Simulation summary

compound, symmetry, case, measured, method, remark, result
rock-salt zirconium mononitride, -, -, volume = 11.99 Å³/atom (diffraction), PET-OMAD-S (machine-learned potential), -, volume 11.8 Å³ per atom
H2SeO3, "P1, triclinic", -, -, GW (G0W0@PBEsol), -, computed smallest direct gap 7.024 eV
RhCo2Al6, "P4/mmm, tetragonal", 4 GPa, -, PBE, -, density of states within about 0.2 eV of the Fermi level 0.445 states/eV per atom
TiHf2NbO8, Cmm2, -, -, LDA, -, largest spin moment on one atom 0.378 μB
In2Ga6Te3Se5, "P3m1, trigonal", 0.5 GPa, -, LDA, doubtful: the gap is so narrow that the bands may be inverted, mean electron effective mass 0.07 electron masses
Ba2FeVO6, "Pmm2, orthorhombic", -4.5% (100) biaxial strain, -, PBEsol, doubtful, energy relative to the unstrained cell 25.29 meV/atom
3C-SiC, F-43m, -0.5% biaxial strain in the (001) plane, unstrained SiC (F-43m): volume = 10.35 Å³/atom (diffraction), GFN1-xTB (tight binding), -, volume 11.2 Å³ per atom
Ca2ZnO2Cl2, I4/mmm, at 5 GPa, -, PBEsol+D3, without LO-TO splitting, highest zone-center phonon frequency 653 cm⁻¹
cubic BaTiO3, Pm-3m, -, "band gap = 3.41 eV (thermal gap from high-temperature equilibrium conductivity (above 600 C), conductivity minimum vs PO2)", HSE06, -, computed smallest direct gap 3.192 eV
Pd2PtNi5, Cmmm, on the lattice of Fe2PtNi5, -, PBE, -, computed band gap 0.00 eV
HfSe2, -, "sheet, +0.5% biaxial strain in its plane", -, BLYP, -, "energy relative to the unstrained cell 0.570 meV/atom; mean in-plane stress, positive in tension 0.495 N/m"
Hg3SSe2, P-3m1, -, -, r2SCAN, -, volume 22.9 Å³ per atom
TaNbTiSi6, "P2, monoclinic", -, -, LDA, -, computed band gap 0.00 eV
BaSrPd4As4, C2/m, -, -, PBE, -, density of states within about 0.2 eV of the Fermi level 0.452 states/eV per atom
Na4Cr4PAs3, "Pmm2, orthorhombic", +1.6% strain applied along the [001] axis, -, PBE, -, computed band gap 0.00 eV
YAlBN3, "P3m1, trigonal", -, -, PBE, -, hole mass (harmonic mean over directions) 1.148 m_e
orthorhombic iron(II) disulfide, -, -, volume = 13.61 Å³/atom (diffraction), r2SCAN, -, volume 13.5 Å³ per atom
MgZnO2, Ima2, -, -, PBEsol, -, formation energy -2.06 eV per atom
gadolinium pyrosilicate, "C2/m, monoclinic", -, -, PBE+U, -, formation energy -3.63 eV per atom
t-hafnia, -, -1.2% (100) biaxial strain, unstrained HfO2 (phase not stated): band gap = 5.68 eV (approximate value), HSE06@PBE, -, computed band gap 6.47 eV
Ge3SiC, "R3m, rhombohedral", -2% strain applied along the [0001] axis, -, PBEsol, -, lattice constant a 3.688 Å; lattice constant c 44.71 Å; density 4.880 g/cm³; mean distance to the nearest neighbour 2.153 Å; shortest distance from Ge to its first shell of neighbours 1.967 Å; longest distance from Ge to its first shell of neighbours 2.411 Å
2H-gallium(II) sulfide, -, -1% (0001) biaxial strain, unstrained GaS (P63/mmc): volume = 21.57 Å³/atom (diffraction), MACE-MPA-0+D3(BJ) (machine-learned potential), -, volume 21.6 Å³ per atom
ordered Sn0.5Si0.5O2, "P2, monoclinic", +1.5% strain applied along the [010] axis, -, PBEsol, -, longest distance from Sn to its first shell of neighbours 1.951 Å; mean transverse strain -0.198 %
Ir4Cd, R-3m, -0.75% biaxial strain in the (0001) plane, -, r2SCAN, -, strain normal to the (0001) plane 0.493 %
CdInAlSe4, -, "nanosheet, using the CdInAlS4 cell parameters", -, HSE06@PBE, doubtful, electron affinity 3.76 eV
ZnCdGe2O6, "R3, rhombohedral", -, -, PBE, -, mean electron effective mass 0.19 electron masses
HfZrTi2S8, "Pm, monoclinic", -, -, PBEsol, -, mean electron effective mass 0.39 electron masses
ordered Sn0.125Si0.875, "P-43m, cubic", using the Si7Ge cell parameters, -, PBEsol, -, bulk modulus 107 GPa
Mg2TlAlCl8, Cmmm, at 1.5 GPa, -, PBEsol, -, lattice constant a 8.087 Å; lattice constant b 8.646 Å; lattice constant c 7.986 Å; density 3.352 g/cm³; mean distance to the nearest neighbour 2.420 Å; shortest distance from Cl to its first shell of neighbours 2.280 Å
La2ScTaO7, Cmmm, -, -, SevenNet-0+D3(BJ) (machine-learned potential), without LO-TO splitting, highest zone-center phonon frequency 735 cm⁻¹
tetragonal molybdenum dioxide, -, -, -, LDA, -, net magnetic moment 0.45 μB per atom
α-gallium orthoarsenate, -, +1.5% (11-20) biaxial strain, -, PBE, -, "energy relative to the unstrained cell 1.200 meV/atom; mean in-plane stress, positive in tension 1.087 GPa"